DFT results

Within DFT (PBEsol), 2H-SiC (space group P63mc, no. 186) (pressure: 2 GPa) is found to have a volume of 10.2 Å³ per atom. In the lab, SiC (P63mc) at ambient pressure shows a volume of 10.34 Å³/atom (diffraction).
Within DFT (PBE), cubic C (space group Fd-3m, no. 227) is found to have a volume of 5.7 Å³ per atom. In the lab, C (Fd-3m) shows a volume of 5.67 Å³/atom (diffraction).
Ta2RuCu (space group P4mm) was studied in r2SCAN meta-GGA, where its volume equals 15.3 Å³ per atom.
Within PET-MAD-S 1.6 (machine-learned potential), cubic Mg2C (magnesium carbide) (space group Fm-3m, no. 225) is found to have a volume of 13.4 Å³ per atom.
cubic Ru-Pt-Ag-Al compound RuPtAgAl (space group F-43m, no. 216) was studied in rVV10, where its volume equals 15.6 Å³ per atom.
rocksalt TiC (space group Fm-3m, no. 225) was studied in vdW-DF-cx, where its volume equals 10.0 Å³ per atom. When it is measured, the volume is 10.13 Å³/atom (diffraction).
Within r2SCAN meta-GGA, trigonal NbHf2CN2 (space group P3m1, no. 156) is found to have a volume of 11.6 Å³ per atom.
alpha-Ga2O3 (space group R-3c, no. 167) (pressure: 3 GPa) was studied in GFN1-xTB (tight binding), where its volume equals 10.2 Å³ per atom. As measured, Ga2O3 (C2/m) at ambient pressure has a volume of 10.44 Å³/atom (273 K, diffraction).